Computed values

Calculations on triclinic C18H16N4O2 (P-1) (4 GPa) with LDA yield an electron effective mass of 4.47 m0. Calculations on VAl8 (I4/mmm) with optB86b-vdW yield a net magnetic moment μ of 0.09 μB/atom. With r²SCAN, we obtain for orthorhombic Mn-Co-Ni compound MnCoNi14 (Amm2) (uniaxial strain ε = -1.2% along [010]) a net magnetic moment μ of 0.98 μB/atom. Calculations on PtCo3 (Pm-3m) (-0.8% biaxial strain in the (110) plane) with PBEsol (remark: doubtful) yield a MAE per atom (> 0 for easy axis) of 0.048 meV atom⁻¹ and a magnetocrystalline anisotropy energy density (positive for an easy axis) of 0.666 MJ/m³. In the lab, unstrained PtCo3 (hexagonal, P63/mmc) shows a magnetic anisotropy constant of 2.1 MJ/m³ (298 K). Calculations on Au2AlGaO4 (R-3m) with HSE06 yield an enthalpy of formation of -1.55 eV per atom. Calculations on orthorhombic MnAl6 (uniaxial strain ε = -1.5% along [001]) with r²SCAN yield a distance from Mn to its farthest first-shell neighbor of 2.625 Å and an avg. transverse strain εT of 0.387 %. Calculations on AuCu2Ag (I-4m2) with LDA yield a DOS within ~0.2 eV of EF of 0.280 states/eV per atom and an average vF of 11.41 10⁵ m/s. Calculations on B-tantala (C2/c) ((001) biaxial strain, ε = +1.5%) with GW (G0W0@r2SCAN) yield a calculated band gap of 4.56 eV. When unstrained Ta2O5 (phase not stated) is measured, the band gap is 3.9 eV. Calculations on tetragonal Sn2ZrPbO6 (tin zirconium lead oxide) (P4mm) with HSE12 yield a calculated band gap of 3.03 eV. With SOGGA, we obtain for hexagonal ScFeSb (scandium iron antimonide) (P63mc) (collinear AFM, moments changing sign from one (11-20) plane to the next) a DOS within ~0.4 eV of EF of 0.967 states/eV per atom, a largest atomic spin magnetic moment of 1.620 μ_B and an E − EFM (reference started ferromagnetic) of -13.38 meV per Fe atom. With optB86b-vdW, we obtain for tetragonal V-Ru compound V7Ru (I4/mmm) a calculated band gap of 0.00 eV. Calculations on orthorhombic CsHg2AlTe4 (cesium mercury aluminum telluride) (I222) with r²SCAN yield an incompressibility of 13 GPa. With HSE06, we obtain for rhombohedral iron(II,III) sulfide (R-3m) (same cell size and shape as Bi3S4) a DOS within ~0.2 eV of EF of 0.411 states/eV per atom, a spin polarization near the Fermi level of 39.77 % and a largest atomic spin magnetic moment of 3.735 μ_B. In experiments on unstrained Fe3S4 (Fd-3m), the ordered moment is 3.25 μB (for Fe, 10 K, neutron powder diffraction). Calculations on RbIrSbO6 (P312) (+5.4% shear strain between [11-20] and [0001]) with r²SCAN yield a largest atomic spin magnetic moment of 1.519 μ_B, a strain energy per atom of 2.041 meV atom⁻¹ and a σ_shear of 0.667 GPa. With r²SCAN, we obtain for cubic Ti-Zn-Ga compound Ti6ZnGa (Pm-3) an a-axis length of 5.046 Å, a volumetric mass density of 5.458 g/cm³, a mean nearest-neighbor separation of 2.588 Å, a distance from zinc to the closest atom in its first coordination shell of 2.818 Å and a distance from Zn to its farthest first-shell neighbor of 2.818 Å. Calculations on monoclinic Ba2Y2O5 (barium yttrium oxide) (C2/m) (same cell size and shape as Ba2Sc2O5) with LDA yield a calculated band gap of 3.33 eV. With LDA, we obtain for triclinic C26H17I2NO4 (P-1) (remark: doubtful: it includes the strain energy of another functional's geometry) an enthalpy of formation of -0.16 eV per atom. With r²SCAN, we obtain for VAg5Zn4 (P4/mmm) a DOS within ~0.2 eV of EF of 0.349 states/eV per atom, a spin polarization near the Fermi level of 8.33 % and a largest atomic spin magnetic moment of 2.030 μ_B. Calculations on orthorhombic Au-Ag-Ni-Sn compound AuAg4NiSn2 (Amm2) with PBEsol yield a volumetric mass density of 11.12 g/cm³, a mean nearest-neighbor separation of 2.792 Å, an a-axis length of 4.638 Å, a b of 5.704 Å, a unit cell dimension c of 10.44 Å and a ⟨d⟩ from the Ag site to its 12 NNs of 2.906 Å. Calculations on Nb4LiAlC2 (P-6m2) (on the lattice of Nb4ZnAlC2) with r²SCAN yield a reflectance (589 nm) of 41.64 %, a refractive index at 589 nm of 2.779, a k (589 nm) of 2.183, a refractive index at 193 nm of 1.944 and a k (193 nm) of 2.187. With r²SCAN, we obtain for Ba2SrAg3In9 (Fmm2) a volumetric mass density of 6.862 g/cm³, a mean nearest-neighbor separation of 2.954 Å, an a-axis length of 6.740 Å, a b of 20.16 Å, a unit cell dimension c of 12.25 Å and a ⟨d⟩ from the Ag site to its 5 NNs of 2.820 Å. With HSE06, we obtain for orthorhombic ordered MnSe0.5Te0.5 (Pmmn) (same cell size and shape as Cd2SeTe) a net magnetic moment μ of 2.50 μB/atom. With r²SCAN, we obtain for Co2NiCu3Sn2 (Pm) a DOS within ~0.2 eV of EF of 0.543 states/eV per atom, a spin polarization near the Fermi level of -29.49 % and a largest atomic spin magnetic moment of 1.599 μ_B. With SG4, we obtain for trigonal Au-Ag-Cu-Bi compound Au3Ag4Cu2Bi3 (P3m1) (remark: doubtful) a DOS within ~0.4 eV of EF of 0.289 states/eV per atom. With evGW0@r2SCAN, we obtain for rhombohedral MgMnF6 (magnesium manganese fluoride) (R-3) (10 GPa) a calculated band gap of 7.48 eV. With PBEsol, we obtain for hexagonal V-Cr-Co compound VCrCo6 (P-6m2) a DOS within ~0.2 eV of EF of 0.959 states/eV per atom, a shear modulus (VRH average) of 157.5 GPa, a Young's modulus (Voigt–Reuss–Hill average) of 399.8 GPa, a second-order elastic constant C11 of 516.4 GPa, a second-order elastic constant C12 of 183.6 GPa and a second-order elastic constant C13 of 156.3 GPa. Calculations on monoclinic Ti-Pd-Au compound TiPdAu6 (C2/m) (+2% uniaxial deformation along [100], cell otherwise fixed) with SevenNet-0 (machine-learned potential) yield a strain energy per atom of 3.271 meV atom⁻¹ and a uniaxial stress (tension positive) of 2.904 GPa. Calculations on tetragonal ordered Hf0.5Ti0.5Rh3 (P4/mmm) ((001) biaxial strain, ε = +1.2%) with HSE06 yield a volume of 14.5 A^3/atom. Calculations on rhombohedral Hf-Re-Mn compound Hf2ReMn3 (R-3m) with MACE-MPA-0 (machine-learned potential) yield an incompressibility of 196 GPa. With r²SCAN, we obtain for orthorhombic Ta-V-Al compound TaVAl6 (Cmmm) an enthalpy of formation of -0.35 eV per atom. Calculations on trigonal Pt-Pb compound Pt2Pb3 (P-3m1) with HSE06 yield a volume of 24.2 A^3/atom. With PBEsol, we obtain for orthorhombic Co-Ir-Ni compound Co2Ir6Ni (Fmmm) (same cell size and shape as Co2Pt6Ni) a net magnetic moment μ of 0.37 μB/atom.